First-principles data

Formula, Symmetry, System, Method, Calculated band-gap energy [eV], expt.
tetragonal NiFeHfSi₂, "I4̄m2, No. 119", "uniaxially strained by -2.4% along [001], zero transverse strain", N12-SX, 0.00, -
rhombohedral AuLuTe₂, "R3̄m, No. 166", keeping the ScAuTe₂ lattice, BLYP, 0.54, -
LuInSe2, R-3m, -, WC, 0.34, -
tetragonal AlAgSe₂, "P4̄m2, No. 115", "(001) biaxial strain, ε = +0.75%", RS-DDH, 1.74, unstrained AlAgSe2 (I-42d): band gap = 2.55 eV